Simulation summary

Compound & Symmetry & Case & Functional & Remark & Result & experiment \\
\hline
RbVF3 & Pm-3m & - & DFT-PBEsol & - & lattice constant a 4.148 Å & a = 4.17 Å \\
CsCl-type ScAg & - & (110) face, film thickness 14.6 Å & DFT (LDA) & - & density of states within about 0.2 eV of the Fermi level 1.059 states/eV per atom & - \\
rhombohedral Ga$_5$ScN$_6$ & No. 146 & neutral $\mathrm{O_{i}}$ defect, supercell of 24 atoms & DFT (r2SCAN) & - & largest shift of a host atom 0.614 Å & - \\
rhombohedral Y$_2$CoAgSb$_2$ & No. 160 & $\mathrm{Mg_{Ag}}$ defect, on 1 of 4 sublattice sites & DFT-PBEsol & - & lattice constant a 4.561 Å; lattice constant c 22.46 Å; mean distance from the doped site to its 8 nearest neighbours 2.915 Å; change in volume per atom 1.062 % & - \\
orthorhombic TiIrSi$_2$ & No. 31 & - & DFT-PBE & - & volume 14 Å³ per atom & - \\
tetragonal Ti$_2$CN & No. 123 & (110) face, film thickness 6.4 Å & DFT-PBE & - & surface energy 1.5 J/m² & - \\
hexagonal WSnSe$_4$ & No. 187 & vanadium replacing Sn, on 1 of 4 sublattice sites & PBE+D3(BJ) & - & substitution energy -2.0 eV & - \\
orthorhombic HfZrTi$_2$N$_4$ & No. 47 & - & r²SCAN+rVV10+SOC & - & density of states within about 0.4 eV of the Fermi level 0.398 states/eV per atom & - \\
rhombohedral ordered Sn$_{0.5}$Ge$_{0.25}$Si$_{0.25}$ & No. 160 & (11-20) face, 4.3 Å slab, dangling bonds saturated with H & DFT-PBE & doubtful: it includes the strain energy of another functional's geometry & surface energy relative to the bulk and H2 molecules 0.350 J/m² & - \\
rhombohedral ordered Ga$_{0.5}$In$_{0.5}$N & No. 166 & (10-10) face, film thickness 5.4 Å & DFT-PBEsol & - & calculated band gap 0.0 eV & Ga0.5In0.5N (alloy, wurtzite, P63mc): band gap 1.75 eV (film, 295 K, optical absorption) \\
orthorhombic ordered Na$_{0.5}$Li$_{0.5}$C & No. 44 & (100) face, film thickness 4.1 Å & PET-OMat-S (machine-learned potential) & - & surface energy 0.3 J/m² & - \\
cubic RbF & No. 225 & (001) face, film thickness 13.7 Å & LAK & doubtful: it includes the strain energy of another functional's geometry & surface energy 0.2 J/m² & - \\
monoclinic SnGe$_2$Te$_3$ & No. 8 & (010) face, film thickness 6.4 Å & HSE06@PBE & - & calculated band gap 0.9 eV & - \\
monoclinic In$_2$GaAs$_3$ & No. 8 & neutral $\mathrm{v_{In}}$ defect, supercell of 30 atoms & PBE+D3(BJ) & - & net spin moment of the cell 1.076 μB; largest spin moment on one atom 0.410 μB & - \\
hexagonal WS$_2$ & No. 194 & free-standing 2D crystal, 4L & DFT (r2SCAN) & - & electron affinity 4.1 eV & WS2 (R3m): electron affinity 3.62 eV (film, 1 layer, inverse photoemission with UPS) \\
orthorhombic CaIrO$_3$ & No. 63 & neutral $\mathrm{v_{O}}$ defect (4-fold site), supercell of 30 atoms & SCAN & doubtful & net spin moment of the cell 5.528 μB & - \\